{"formula": "MgZnO2", "sg": "P-3m1", "case": "at 5 GPa", "xc": "r2SCAN", "ΔV/V0 [%]": -2.608}
{"formula": "trigonal Sn3S2Te", "sg": "P-3m1", "xc": "r2SCAN", "density ρ [g/cm^3]": 5.632, "average nearest-neighbor distance [Å]": 2.964, "lattice parameter a [Å]": 4.250, "cell parameter along the c axis [Å]": 10.33, "average of the 6 shortest interatomic distances from the Sn site [Å]": 3.000}
{"formula": "orthorhombic Ta6MoRh", "sg": "Cmmm", "xc": "PET-MAD-S 1.6 (machine-learned potential)", "atomic volume [A^3/atom]": 17.0}
{"formula": "Sr2SSe", "sg": "P4/mmm", "xc": "LDA", "atomic volume [A^3/atom]": 27.4}
{"formula": "trigonal MgZn5O6", "sg": "P3m1", "xc": "PBEsol", "frequency of the lowest Γ-point optical mode (negative values denote imaginary frequencies) [1/cm]": 51.21, "directionally averaged lattice thermal conductivity κL at room temperature [W m⁻¹ K⁻¹]": 30.21, "in-plane (⊥ c) lattice thermal conductivity at room temperature [W m⁻¹ K⁻¹]": 34.84, "average κL at room temperature (isotopically pure) [W m⁻¹ K⁻¹]": 32.77}
{"formula": "tetragonal La2MnZnN", "sg": "P4/mmm", "xc": "HSE06", "calculated energy band gap [eV]": 0.00}
{"formula": "tetragonal Pt2CuAl", "sg": "P4/mmm", "xc": "r2SCAN", "electronic density of states near the Fermi level (within about 0.2 eV) [states/eV per atom]": 0.183, "average band velocity magnitude at EF [10⁵ m/s]": 6.297, "polycrystalline shear modulus in the Voigt-Reuss-Hill approximation [GPa]": 91.87, "aggregate Young's modulus Y (VRH) [GPa]": 241.9, "C11 [GPa]": 330.8, "C12 [GPa]": 152.1}
{"formula": "orthorhombic CaPdRuSiGe", "sg": "C2221", "xc": "AM05", "remark": "doubtful: it includes the strain energy of another functional's geometry", "E_f [eV/atom]": -0.71}
{"formula": "monoclinic ScInS3", "sg": "P21/m", "case": "+1.5% uniaxial strain along [010], other dimensions held", "xc": "PET-OMat-S+D3(BJ) (machine-learned potential)", "frequency of the lowest Γ-point optical mode (negative values denote imaginary frequencies) [1/cm]": 29.85}
{"formula": "tetragonal LaGa3Al", "sg": "I4mm", "xc": "r2SCAN", "E_f [eV/atom]": -0.53}
{"formula": "ZnSiP2", "sg": "Cm", "xc": "vdW-DF2", "E_f [eV/atom]": -0.36, "measured": "ZnSiP2 (I-42d): formation enthalpy -123.9 kJ/mol"}
{"formula": "tetragonal HfTiMnPd", "sg": "P4mm", "xc": "HSE06", "electronic density of states near the Fermi level (within about 0.2 eV) [states/eV per atom]": 0.505, "average band velocity magnitude at EF [10⁵ m/s]": 4.593, "polycrystalline shear modulus in the Voigt-Reuss-Hill approximation [GPa]": 71.37, "aggregate Young's modulus Y (VRH) [GPa]": 188.2, "C11 [GPa]": 285.0, "C12 [GPa]": 94.20}
{"formula": "monoclinic PbZn4S3Se2", "sg": "C2/m", "xc": "HSE06", "calculated direct gap Eg,dir [eV]": 1.225}
{"formula": "tetragonal LaCoP", "sg": "I41md", "case": "-1.6% biaxial strain in the (001) plane", "xc": "r2SCAN", "atomic volume [A^3/atom]": 18.5}
{"formula": "2H-WS2", "sg": "P63/mmc", "case": "-1.5% uniaxial strain along [1-100]", "xc": "LDA", "atomic volume [A^3/atom]": 16.9, "measured": "unstrained WS2 (P63/mmc): volume 17.68 Å³/atom (diffraction)"}
{"formula": "cubic Cs2NaAsBr6", "sg": "Fm-3m", "xc": "r²SCAN-L", "calculated energy band gap [eV]": 2.57}
{"formula": "orthorhombic TaNiAl", "sg": "Imma", "xc": "PBEsol", "K0 [GPa]": 203}
{"formula": "rhombohedral CaPdCu2", "sg": "R3m", "xc": "SOGGA", "electronic density of states near the Fermi level (within about 0.2 eV) [states/eV per atom]": 0.371, "average band velocity magnitude at EF [10⁵ m/s]": 6.972}
{"formula": "W3ZnCd2Al6", "sg": "Fmmm", "xc": "r2SCAN", "electronic density of states near the Fermi level (within about 0.4 eV) [states/eV per atom]": 0.111, "highest zone-center phonon frequency of the computed cell [1/cm]": 378.7, "energy of mixing ΔE_mix (reference states: WZnAl2 and WCdAl2, both in space group I4/mmm) [meV per atom]": 11.63}
{"formula": "rhombohedral AlBN2", "sg": "R3m", "xc": "LDA", "atomic volume [A^3/atom]": 8.0}
{"formula": "orthorhombic NbPt", "sg": "Pmma", "xc": "PBEsol", "atomic volume [A^3/atom]": 15.9}
{"formula": "Cu5Ag", "sg": "F-43m", "xc": "r2SCAN", "atomic volume [A^3/atom]": 12.8}
{"formula": "rhombohedral CdY4Zn2Al", "sg": "R-3m", "xc": "HISS", "atomic volume [A^3/atom]": 24.0}
{"formula": "monoclinic Mo3SSe4Te", "sg": "Cm", "xc": "r²SCAN+D3(BJ)", "remark": "doubtful", "electron effective mass m* [mₑ]": 0.66}
{"formula": "trigonal Pb2CdS2Se", "sg": "P-3m1", "xc": "PET-OMAD-S (machine-learned potential)", "remark": "without LO-TO splitting", "highest phonon wavenumber at q = 0 (without LO–TO splitting) [1/cm]": 225}
{"formula": "VCuZn6", "sg": "P4/mmm", "xc": "r²SCAN+rVV10", "electronic density of states near the Fermi level (within about 0.2 eV) [states/eV per atom]": 0.377}
{"formula": "monoclinic AuNO2F6", "sg": "P2/m", "case": "at 2 GPa", "xc": "rVV10", "calculated energy band gap [eV]": 1.67}
{"formula": "CsRb2KH4", "sg": "Cmmm", "xc": "AM05", "electron effective mass m* [mₑ]": 0.50}
{"formula": "HfSiS4", "sg": "I41/amd", "xc": "r²SCAN+D3(BJ)", "harmonic average of the effective mass of holes over crystal directions [mₑ]": 0.956}
{"formula": "wurtzite ZnTe", "sg": "P63mc", "xc": "HSE06", "calculated energy band gap [eV]": 2.26, "measured": "ZnTe (P63mc): band gap 2.3 eV (nanostructure, micro-photoluminescence of single nanowires at room temperature)"}
{"formula": "trigonal HfTi2SnC4", "sg": "P3m1", "xc": "PBEsol", "frequency of the lowest Γ-point optical mode (negative values denote imaginary frequencies) [1/cm]": 72.93}
{"formula": "rhombohedral silver hexafluoroantimonate", "sg": "R-3", "case": "at 3 GPa", "xc": "PBEsol", "ΔV/V0 [%]": -19.95}